{"compound": "Pb3MgS2Se2", "space_group": "R3m", "method": "PET-OMat-S (machine-learned potential)", "V/N [A^3/atom]": 26.1}
{"compound": "L10 iron platinum", "space_group": "P4/mmm, no. 123", "system": "+3% [100] uniaxial strain, lateral dimensions fixed", "method": "r2SCAN+rVV10", "net spin moment [μB per atom]": 1.80, "experiment": "unstrained FePt (P4/mmm): net moment = 1.7 μB/atom"}
{"compound": "SrLaLiSSe2", "space_group": "Cmcm", "method": "SOGGA", "theoretical energy band gap [eV]": 1.71}
{"compound": "magnesite (magnesium carbonate)", "space_group": "R-3c, no. 167", "system": "pressure: 5 GPa", "method": "PBEsol", "remark": "without LO-TO splitting", "ω_max(Γ) [cm^-1]": 1472, "experiment": "MgCO3 (R-3c) at ambient pressure: highest zone-centre phonon = 1446 cm⁻¹ (single crystal, Raman)"}
{"compound": "monoclinic GaLaSe2", "space_group": "P21, no. 4", "method": "HISS+SOC", "remark": "without LO-TO splitting", "ω_max(Γ) [cm^-1]": 237}
{"compound": "hexagonal beryllium selenide (BeSe)", "space_group": "P63/mmc, no. 194", "method": "rev-vdW-DF2", "energy relative to zinc blende [meV atom⁻¹]": 489.8}
{"compound": "rhombohedral ordered Hg0.8Mg0.2S", "space_group": "R3m, no. 160", "method": "PBEsol", "B0 [GPa]": 59}
{"compound": "tetragonal Ba3O4Pt", "space_group": "I4/mmm, no. 139", "system": "+0.5% (001) biaxial strain", "method": "BEEF-vdW", "energy relative to the unstrained structure [meV atom⁻¹]": 0.676, "mean in-plane stress (negative in compression) [GPa]": 1.336}
{"compound": "hexagonal GeIrTi", "space_group": "P-6m2, no. 187", "method": "PBEsol+DMFT", "long-time d-shell moment in the paramagnet (maximum over sites) [μ_B]": 0.176, "largest instantaneous d-shell magnetic moment [μ_B]": 1.616, "mass enhancement factor": 1.165}
{"compound": "tetragonal AgBiMg", "space_group": "P4/nmm, no. 129", "method": "HSE06", "formation energy per atom [eV per atom]": -0.18}
{"compound": "tetragonal FeNb2PtSn2", "space_group": "I-42d, no. 122", "system": "+3% (100) biaxial strain", "method": "r2SCAN", "remark": "without LO-TO splitting", "ω_max(Γ) [cm^-1]": 255}
{"compound": "trigonal ordered In0.25Al0.75Sb", "space_group": "P3m1, no. 156", "method": "rev-vdW-DF2", "formation energy per atom [eV per atom]": -0.15}